Simulation summary

As measured, unstrained Fe3Si (DO3 ordered, Fm-3m) has an ordered moment of 1.35 μB (for Fe, polarized neutron diffraction).
Q: What does GGA-PBEsol give for triiron silicide (space group Pm-3m, no. 221) (on the lattice of Fe3Ge)?
A: The average DOS within approximately ±0.2 eV of the Fermi level is 0.797 states/eV per atom, the mean magnitude of the group velocity on the Fermi surface is 2.341 10⁵ m/s, the near-EF spin polarization is -66.25 % and the maximum local spin moment is 2.107 μB.

Q: What does revTPSS give for Zr2VIr3Si3 (space group Amm2, no. 38)?
A: The average DOS within approximately ±0.2 eV of the Fermi level is 0.503 states/eV per atom, the near-EF spin polarization is 4.96 % and the maximum local spin moment is 1.373 μB.

Q: What does GGA-PBE give for TaHfWC3 (space group Imm2) (on the lattice of TaNbWC3)?
A: The average DOS within approximately ±0.2 eV of the Fermi level is 0.329 states/eV per atom, the Drude plasma energy ħω_p averaged over directions is 6.439 eV and the directionally averaged resistivity–mean free path product is 8.923 10⁻¹⁶ Ω m².

Q: What does r²SCAN give for Ta3Nb3Al4 (space group Amm2) (on the lattice of Ta3Nb3Ga4)?
A: The average DOS within approximately ±0.2 eV of the Fermi level is 0.325 states/eV per atom.

Q: What does RPBE give for Hf2Cd (space group I4/mmm, no. 139)?
A: The average DOS within approximately ±0.2 eV of the Fermi level is 0.654 states/eV per atom and the mean magnitude of the group velocity on the Fermi surface is 3.296 10⁵ m/s.

Q: What does GGA-PBEsol give for Ba2TiVS6 (space group P-3m1) (remark: doubtful)?
A: The average DOS within approximately ±0.2 eV of the Fermi level is 0.319 states/eV per atom, the near-EF spin polarization is 38.75 % and the maximum local spin moment is 0.235 μB.

Task: estimate the SCAN result for In6Sn (space group C2/m, no. 12) (remark: doubtful: the k-mesh, or the interpolation on it, may be too coarse).
Answer: average DOS within approximately ±0.2 eV of the Fermi level 0.419 states/eV per atom

Q: What does r2SCAN+rVV10 give for TaWSSe3 (space group P3m1, no. 156) (+0.75% biaxial strain in the (0001) plane)?
A: The average DOS within approximately ±0.2 eV of the Fermi level is 0.405 states/eV per atom, the energy difference ΔE with respect to the unstrained lattice is 1.734 meV atom⁻¹ and the average in-plane stress (σxx + σyy)/2 (tensile > 0) is 1.828 GPa.

Task: estimate the PW91 result for Ti4AlInN2 (space group P-6m2, no. 187).
Answer: average DOS within approximately ±0.2 eV of the Fermi level 0.493 states/eV per atom

Task: estimate the PBE+D3(BJ) result for LiVNBr (space group P-6m2).
Answer: average DOS within approximately ±0.2 eV of the Fermi level 0.420 states/eV per atom, near-EF spin polarization -3.86 % and maximum local spin moment 0.804 μB

Q: What does LDA give for NbMoS2Se2 (space group P-6m2) (+1.5% biaxial strain in the (0001) plane)?
A: The average DOS within approximately ±0.2 eV of the Fermi level is 0.489 states/eV per atom.

Task: estimate the RPBE result for Cd3In (space group I4/mmm, no. 139) (at 8 GPa).
Answer: average DOS within approximately ±0.2 eV of the Fermi level 0.316 states/eV per atom and mean magnitude of the group velocity on the Fermi surface 14.54 10⁵ m/s

Q: What does LDA give for MgY4ScIr2 (space group R-3m, no. 166)?
A: The average DOS within approximately ±0.2 eV of the Fermi level is 0.872 states/eV per atom.

Q: What does GGA-PBEsol give for CaCu5-type SrCu5?
A: The average DOS within approximately ±0.2 eV of the Fermi level is 0.480 states/eV per atom, the Drude plasma energy ħω_p averaged over directions is 5.880 eV, the intraband plasma frequency ωp (E ∥ ab) is 4.970 eV, the c-axis Drude plasma frequency is 7.371 eV, the directionally averaged resistivity–mean free path product is 10.01 10⁻¹⁶ Ω m² and the ρ0λ within the basal plane is 12.50 10⁻¹⁶ Ω m².

Task: estimate the LDA result for Cu3Sn (space group P63/mmc) (+1.5% uniaxial strain along [1-100]) (remark: doubtful).
Answer: average DOS within approximately ±0.2 eV of the Fermi level 0.283 states/eV per atom

Task: estimate the GGA-PBE result for HfNbN2 (space group P3m1, no. 156).
Answer: average DOS within approximately ±0.2 eV of the Fermi level 0.676 states/eV per atom and mean magnitude of the group velocity on the Fermi surface 2.821 10⁵ m/s

Task: estimate the TPSS result for RuNi3 (space group Pmmn, no. 59) (+3.38% shear strain between [001] and [100]).
Answer: average DOS within approximately ±0.2 eV of the Fermi level 1.737 states/eV per atom

Task: estimate the revTPSS result for InGaNSb (space group P3m1).
Answer: average DOS within approximately ±0.2 eV of the Fermi level 0.195 states/eV per atom

Q: What does GGA-PBE give for PdNi3Ge2Si2 (space group Pm)?
A: The average DOS within approximately ±0.2 eV of the Fermi level is 0.301 states/eV per atom.

Task: estimate the vdW-DF-cx result for Fe2MnNi (space group R-3m) (remark: doubtful).
Answer: average DOS within approximately ±0.2 eV of the Fermi level 1.313 states/eV per atom, mean magnitude of the group velocity on the Fermi surface 2.890 10⁵ m/s, near-EF spin polarization -10.48 % and maximum local spin moment 1.188 μB

Q: What does GGA-PBE give for TaNb3Se6 (space group Pm, no. 6) (-1% biaxial strain in the (001) plane)?
A: The average DOS within approximately ±0.2 eV of the Fermi level is 0.474 states/eV per atom, the energy difference ΔE with respect to the unstrained lattice is 1.547 meV atom⁻¹ and the average in-plane stress (σxx + σyy)/2 (tensile > 0) is -1.294 GPa.

Q: What does GGA-PBEsol give for Ga4NPAs2 (space group R3m, no. 160)?
A: The average DOS within approximately ±0.2 eV of the Fermi level is 0.075 states/eV per atom.

Task: estimate the LDA result for ReSSe (space group P6_3mc, no. 186).
Answer: average DOS within approximately ±0.2 eV of the Fermi level 0.687 states/eV per atom

Task: estimate the GGA-PBEsol result for ZnSnBi2 (space group R3m).
Answer: average DOS within approximately ±0.2 eV of the Fermi level 0.160 states/eV per atom and mean magnitude of the group velocity on the Fermi surface 6.172 10⁵ m/s

Task: estimate the GGA-PBE result for alpha-ZrSi (space group Pnma) (-1.5% biaxial strain in the (010) plane).
Answer: average DOS within approximately ±0.2 eV of the Fermi level 0.254 states/eV per atom, energy difference ΔE with respect to the unstrained lattice 6.982 meV atom⁻¹ and average in-plane stress (σxx + σyy)/2 (tensile > 0) -4.345 GPa

Q: What does GGA-PBEsol give for MoNbN2 (space group P-6m2)?
A: The average DOS within approximately ±0.2 eV of the Fermi level is 0.441 states/eV per atom and the mean magnitude of the group velocity on the Fermi surface is 4.043 10⁵ m/s.

Task: estimate the PBE+D3(BJ) result for WTaS2Se2 (space group P-6m2).
Answer: average DOS within approximately ±0.2 eV of the Fermi level 0.453 states/eV per atom

Task: estimate the GGA-PBE result for IrCoNiSi6 (space group I4mm, no. 107) (+3% biaxial strain in the (001) plane, other dimensions held).
Answer: average DOS within approximately ±0.2 eV of the Fermi level 0.292 states/eV per atom, energy difference ΔE with respect to the unstrained lattice 24.66 meV atom⁻¹ and average in-plane stress (σxx + σyy)/2 (tensile > 0) 8.893 GPa

Task: estimate the WC result for a sheet of MoReS4 (+1% biaxial strain in its plane).
Answer: average DOS within approximately ±0.2 eV of the Fermi level 0.550 states/eV per atom

Task: estimate the r²SCAN result for NbWMoSi6 (space group Fmm2, no. 42) (-2.4% biaxial strain in the (001) plane).
Answer: average DOS within approximately ±0.2 eV of the Fermi level 0.256 states/eV per atom and average in-plane stress (σxx + σyy)/2 (tensile > 0) -15.46 GPa

Task: estimate the WC result for Al2PSb (space group P4/mmm) (at 6 GPa).
Answer: average DOS within approximately ±0.2 eV of the Fermi level 0.473 states/eV per atom

Q: What does r²SCAN give for LuYTi2O6 (space group P4/mmm)?
A: The average DOS within approximately ±0.2 eV of the Fermi level is 0.390 states/eV per atom.